DFT results

Task: estimate the r²SCAN+rVV10 result for 3R-zirconium dichloride [R3m].
Answer: atomic volume 21.4 Å3/atom
Experiment gives it a volume of 21.33 Å³/atom (diffraction).

Task: estimate the vdW-DF-cx result for mixed-valence perovskite CsAuCl3.
Answer: atomic volume 29.2 Å3/atom
Experiment gives it a volume of 30.49 Å³/atom (diffraction).

Q: What does PBE0 give for HoRh [Pm-3m]?
A: The atomic volume is 19.4 Å3/atom.
Experimentally, it has a volume of 19.44 Å³/atom (diffraction).

Q: What does vdW-DF2 give for α-dibismuth trimolybdenum dodecaoxide (remark: it relaxed far from the starting structure)?
A: The atomic volume is 15.8 Å3/atom.
As measured, it has a volume of 14.13 Å³/atom (296 K, diffraction).

Q: What does r²SCAN+rVV10, at 300 K with vibrations give for CsCl-type cesium bromide?
A: The atomic volume is 40.1 Å3/atom.

Q: What does BLYP give for sigma-Ta2Al [P42/mnm]?
A: The atomic volume is 17.7 Å3/atom.

Task: estimate the r²SCANh result for zinc-blende GaP [F-43m].
Answer: atomic volume 20.2 Å3/atom
When it is measured, the volume is 20.24 Å³/atom (diffraction).

Task: estimate the r²SCAN0 result for pyrochlore neodymium zirconate.
Answer: atomic volume 13.8 Å3/atom
In experiments on it, the volume is 13.86 Å³/atom (diffraction).

Task: estimate the r²SCAN+rVV10 result for Tl2BiP2S7 [C2/c].
Answer: atomic volume 25.4 Å3/atom
As measured, it has a volume of 25.30 Å³/atom (175 K, diffraction).

Task: estimate the AM05 result for double perovskite lanthanum magnesium titanate.
Answer: atomic volume 12.1 Å3/atom
Measurements on it find a volume of 12.10 Å³/atom (diffraction).

Q: What does BLYP give for Li4GeS4 [Pnma]?
A: The atomic volume is 19.9 Å3/atom.
Experimentally, it has a volume of 18.59 Å³/atom (diffraction).

Task: estimate the DFT-PBE result for chalcopyrite copper gallium diselenide [I-42d].
Answer: atomic volume 22.6 Å3/atom
In the lab, CuGaSe2 (I-42d) shows a volume of 21.76 Å³/atom (293 K, diffraction).